DFT results

PET-OMat-S (machine-learned potential) predicts that Li2NiAlO4 (C2/m) (remark: without LO-TO splitting) has an ω_max(Γ) of 590 cm⁻¹.

PET-OMAD-S (machine-learned potential) predicts that ordered Cd0.125Zn0.875S0.75Te0.25 (P3m1) (remark: without LO-TO splitting) has an ω_max(Γ) of 334 cm⁻¹.

PET-MAD-S 1.6 (machine-learned potential) predicts that ordered Mg0.5Zn0.5Cl2 (I4_1/amd) (remark: without LO-TO splitting) has an ω_max(Γ) of 277 cm⁻¹.

PBE gives B1 hafnium mononitride (remark: without LO-TO splitting) an ω_max(Γ) of 488 cm⁻¹.

r²SCAN predicts that W2MoSi6 (C2/m) (+0.5% biaxial strain in the (010) plane) (remark: without LO-TO splitting) has an ω_max(Γ) of 446 cm⁻¹.

GFN1-xTB (tight binding) predicts that SnGe7Si4 (P3m1) (remark: without LO-TO splitting) has an ω_max(Γ) of 366 cm⁻¹.

PET-OMAD-S (machine-learned potential) predicts that wurtzite zinc(II) selenide (P6_3mc) (ε_biax = -1.2% in the (10-10) plane) (remark: without LO-TO splitting) has an ω_max(Γ) of 222 cm⁻¹. When unstrained ZnSe (zinc blende, F-43m) is measured, the highest zone-centre phonon is 205 cm⁻¹ (powder, 300 K, Raman scattering).

SevenNet-l3i5 (machine-learned potential) gives ScTiGa2O6 (R3) (remark: without LO-TO splitting) an ω_max(Γ) of 574 cm⁻¹.

SevenNet-0 (machine-learned potential) predicts that ordered In0.5Ga0.5AlO3 (R3) (remark: without LO-TO splitting) has an ω_max(Γ) of 655 cm⁻¹.

PET-MAD-S 1.6 (machine-learned potential) gives TaNb3WC5 (R3m) (remark: without LO-TO splitting) an ω_max(Γ) of 615 cm⁻¹.

PET-MAD-S 1.6+D3(BJ) (machine-learned potential) predicts that tetragonal rutile stannic oxide (ε_biax = +0.75% in the (110) plane) (remark: without LO-TO splitting) has an ω_max(Γ) of 755 cm⁻¹. When unstrained SnO2 (rutile, P42/mnm) is measured, the highest zone-centre phonon is 782 cm⁻¹ (single crystal, B2g, Raman active).

SevenNet-0 (machine-learned potential) predicts that Na2GaAlO4 (Pc) (remark: without LO-TO splitting) has an ω_max(Γ) of 783 cm⁻¹.

PBEsol predicts that an isolated sheet of GaTe (gallium(II) telluride) (remark: without LO-TO splitting) has an ω_max(Γ) of 283 cm⁻¹.

PBEsol gives SnSi5 (Imm2) (under 1 GPa) (remark: without LO-TO splitting) an ω_max(Γ) of 504 cm⁻¹.

PBEsol predicts that NiAs-type nickel antimonide (uniaxial strain ∥ [0001]: +2%) (remark: without LO-TO splitting) has an ω_max(Γ) of 242 cm⁻¹.

PET-OMat-S (machine-learned potential) gives Li3PS4 (I-42m) (+2% uniaxial strain along [110]) (remark: without LO-TO splitting) an ω_max(Γ) of 513 cm⁻¹.

LDA predicts that ordered In0.5Al0.5P0.5As0.5 (P3m1) (lattice parameters set to InGaPAs values) (remark: without LO-TO splitting) has an ω_max(Γ) of 414 cm⁻¹.

RPBE gives beta-tin silicon (I4_1/amd) (remark: without LO-TO splitting) an ω_max(Γ) of 324 cm⁻¹. In the lab, Si (diamond cubic, Fd-3m) shows a highest zone-centre phonon of 520.4 cm⁻¹ (Raman spectroscopy).

PBE gives m-hafnia (remark: without LO-TO splitting) an ω_max(Γ) of 740 cm⁻¹. Experiment gives HfO2 (P21/c) a highest zone-centre phonon of 774 cm⁻¹ (monoclinic, highest Raman-active mode, Raman spectroscopy).

PBEsol predicts that SrZrO3 (SZO) (Pnma) (remark: without LO-TO splitting) has an ω_max(Γ) of 777 cm⁻¹.

GFN1-xTB (tight binding) predicts that Ga7P6As (R3m) (remark: without LO-TO splitting) has an ω_max(Γ) of 343 cm⁻¹.

LDA predicts that B1 lanthanum monosulfide (remark: without LO-TO splitting) has an ω_max(Γ) of 273 cm⁻¹.

PET-MAD-S 1.6+D3(BJ) (machine-learned potential) gives zinc-blende ZnO (uniaxial strain ∥ [111]: -0.8%) (remark: without LO-TO splitting) an ω_max(Γ) of 400 cm⁻¹. In the lab, unstrained ZnO (P63mc) shows a highest zone-centre phonon of 551.7 cm⁻¹ (single crystal, 10 K, inelastic neutron scattering).

PET-OMat-S (machine-learned potential) gives Fe7Pt (Cmmm) (remark: without LO-TO splitting) an ω_max(Γ) of 289 cm⁻¹.

PBEsol predicts that half-Heusler ZrCoSb (F-43m) (remark: without LO-TO splitting) has an ω_max(Γ) of 238 cm⁻¹.

PET-OMat-S (machine-learned potential) predicts that ordered YIn0.5Al0.5N2 (P3m1) (remark: without LO-TO splitting) has an ω_max(Γ) of 726 cm⁻¹.

PET-OMAD-S+D3(BJ) (machine-learned potential) predicts that CuPt-ordered In0.5Ga0.5Sb (under 2 GPa) (remark: without LO-TO splitting) has an ω_max(Γ) of 223 cm⁻¹.

PBEsol predicts that LiBaP (P-62m) (ε_biax = +2.4% in the (0001) plane) (remark: without LO-TO splitting) has an ω_max(Γ) of 283 cm⁻¹.

r²SCAN gives AlB3P4 (P-43m) (remark: without LO-TO splitting) an ω_max(Γ) of 706 cm⁻¹.

MACE-MPA-0 (machine-learned potential) predicts that La2ScAlO6 (P4/mmm) (remark: without LO-TO splitting) has an ω_max(Γ) of 711 cm⁻¹.

PBEsol predicts that α-quartz germania (remark: without LO-TO splitting) has an ω_max(Γ) of 903 cm⁻¹. Experimentally, it has a highest zone-centre phonon of 960 cm⁻¹ (Raman).

SevenNet-l3i5 (machine-learned potential) gives RbNi4In6 (P-6m2) (remark: without LO-TO splitting) an ω_max(Γ) of 186 cm⁻¹.